DFT results

We ran SG4 on Cd4HgSe6Zn in P3m1 and found that its bulk modulus is 52 GPa.
We ran GFN1-xTB (tight binding) on Pb3SnTe4 in Cmmm and found that its bulk modulus is 100 GPa.
We ran PBEsol on Cu2Ti3W in P4/mmm and found that its bulk modulus is 156 GPa.
When TaMoCr2C2 in Pm is calculated with HSE06, the bulk modulus is 299 GPa.
We ran PBEsol on BK3P2 in C2/c and found that its bulk modulus is 20 GPa.
We ran MACE-MPA-0 (machine-learned potential) on Co3Mn5NiPt in P4mm and found that its bulk modulus is 174 GPa.
We ran PET-MAD-S 1.6 (machine-learned potential) on BiTiZr2 in Cmcm (remark: doubtful: it relaxed to a cell whose proportions differ from the given one's by over 8%) and found that its bulk modulus is 80 GPa.
We ran PBEsol on CoGeMn in P-62m and found that its bulk modulus is 172 GPa.
We ran HSE06 on CaLaGaPb in Amm2 and found that its bulk modulus is 48 GPa.
Measurements on C3Mg2 (C2/m) find a bulk modulus of 103 GPa (powder, X-ray diffraction in a diamond anvil cell). When α-C3Mg2 is calculated with PBEsol, the bulk modulus is 94 GPa.
We ran MACE-MPA-0 (machine-learned potential) on Bi2CdO6 in C2/m and found that its bulk modulus is 86 GPa.
When AgCuInY in F-43m is calculated with PET-OMat-S (machine-learned potential), the bulk modulus is 77 GPa.
When Nb7Ge in Pm-3 is calculated with PET-OMat-S (machine-learned potential), the bulk modulus is 163 GPa.
When B3Fe2 in Cmcm is calculated with r²SCAN, the bulk modulus is 180 GPa.
We ran HSE12s+SOC on CaMg in Pm-3m and found that its bulk modulus is 25 GPa.
When Ca2Pd4As3Sb in P-4m2 is calculated with PET-OMat-S (machine-learned potential), the bulk modulus is 85 GPa.
When LiS2Sm in R-3m is calculated with PBEsol, the bulk modulus is 46 GPa.
We ran HSE06 on NNbTi in P4/nmm and found that its bulk modulus is 226 GPa.
When ordered In0.25Ga0.75P0.5As0.5 in R3m (at 8 gigapascals) is calculated with PET-OMAD-S (machine-learned potential), the bulk modulus is 102 GPa.
We ran PBEsol on In5GaP3Sb3 in P3m1 and found that its bulk modulus is 53 GPa.
We ran rev-vdW-DF2 on SnSb4Se7 in P-3m1 and found that its bulk modulus is 41 GPa.
When Cl6GdIn in C2/c is calculated with MACE-MPA-0+D3(BJ) (machine-learned potential), the bulk modulus is 10 GPa.
When Cd5Hg2S6Se in R3m is calculated with Stillinger-Weber (force field), the bulk modulus is 61 GPa.
When P3SbSe6 in P21/m is calculated with PET-OMat-S+D3(BJ) (machine-learned potential), the bulk modulus is 27 GPa.
When CGa2Lu4 in I4/mmm is calculated with r²SCAN, the bulk modulus is 76 GPa.
We ran MACE-MPA-0 (machine-learned potential) on Y3P2 in R-3m and found that its bulk modulus is 68 GPa.
When ordered In0.8Al0.2P0.6As0.4 in I-4m2 (at the lattice parameters of In4AlP3Sb2) is calculated with PBEsol, the bulk modulus is 41 GPa.
We ran SevenNet-l3i5 (machine-learned potential) on Mo8Nb2Ta in C2/m and found that its bulk modulus is 241 GPa.
Experimentally, Ar (Fm-3m) has a bulk modulus of 2.7 GPa (fcc). When fcc Ar in Fm-3m is calculated with LDA, the bulk modulus is 7 GPa.
We ran PET-MAD-S 1.6 (machine-learned potential) on Ag4Ba2BiCa2Sb3 in Cm and found that its bulk modulus is 43 GPa.
We ran MACE-MPA-0 (machine-learned potential) on V2MnGa in Ama2 and found that its bulk modulus is 105 GPa.
We ran SevenNet-l3i5 (machine-learned potential) on LaO6PtSb in P312 and found that its bulk modulus is 135 GPa.